We ran GFN1-xTB (tight binding) on a sheet of NbMoSe4 (-0.8% biaxial strain in its plane) and found that its density of states within about 0.2 eV of the Fermi level is 0.699 states/eV per atom, its energy relative to the unstrained cell is 0.855 meV/atom and its mean in-plane stress, positive in tension is -0.628 N/m. As measured, unstrained GaN (zincblende, F-43m) has a band gap of 3.23 eV (298 K). We ran DFT-PBE on β-gallium(III) nitride (+2.25% uniaxial strain along [001]) and found that its computed smallest direct gap is 1.445 eV. We ran DFT-PBE on TiNbRu2 (space group Fm-3m) (at 5 GPa) (remark: doubtful) and found that its density of states within about 0.2 eV of the Fermi level is 0.866 states/eV per atom. When hafnium zirconate (HfZrO4) (space group P-4m2) (+1.5% shear strain between [001] and [110]) is calculated with DFT-PBEsol, the energy relative to the unstrained cell is 0.239 meV/atom and the shear stress is 0.447 GPa. When CuGaOSe (space group Pmm2) (at 2 GPa) is calculated with PBE+D4, the density of states within about 0.2 eV of the Fermi level is 0.493 states/eV per atom. We ran DFT-PBEsol on NaAgClBr (space group R3m) (+1.5% biaxial strain in the (0001) plane) and found that its static dielectric constant is 9.5. We ran DFT-PBEsol on Li3SbTe3S (space group R3m) and found that its lowest optical phonon at the zone centre (negative if imaginary) is 25.58 cm⁻¹. We ran DFT-PBE on a 2D slab of gallium monosulfide (GaS) (remark: doubtful) and found that its hole mass (harmonic mean over directions) is 2.741 m_e. In experiments on Sc2O3 (Ia-3), the volume is 11.89 Å³/atom (296 K, diffraction). When Sc2O3 (space group Pna21) is calculated with DFT (r2SCAN), the volume is 12.3 Å³/atom. When hafnium titanate (HfTiO4) (space group I-4m2) (-1.6% biaxial strain in the (001) plane) is calculated with revPBE, the volume is 13.1 Å³/atom. We ran DFT-PBEsol on Pd2Au (space group Cmcm) (at 4 GPa) and found that its volume is 15.0 Å³/atom. When Cd4SSe2Te (space group Pmm2) is calculated with PET-OMAD-S+D3(BJ) (machine-learned potential), the formation energy is -0.46 eV/atom. We ran DFT-PBEsol on LiSnN (space group P63mc) and found that its formation energy is -0.29 eV/atom. We ran DFT-PBEsol on Sr2CaGa3Sn3H3 (space group R3) (on the lattice of Sr2CaGa3Ge3H3) and found that its mean distance from the Sn site to its 3 nearest neighbours is 2.537 Å. When Si3Se2O4 (space group C2) is calculated with DFT (LDA), the hole mass (harmonic mean over directions) is 1.292 m_e. We ran PBE+D3(BJ) on Nb2WVS8 (space group P3m1) and found that its density is 5.241 g/cm³, its mean distance to the nearest neighbour is 2.423 Å, its lattice constant a is 3.225 Å, its lattice constant c is 23.82 Å and its mean distance from the V site to its 6 nearest neighbours is 2.371 Å.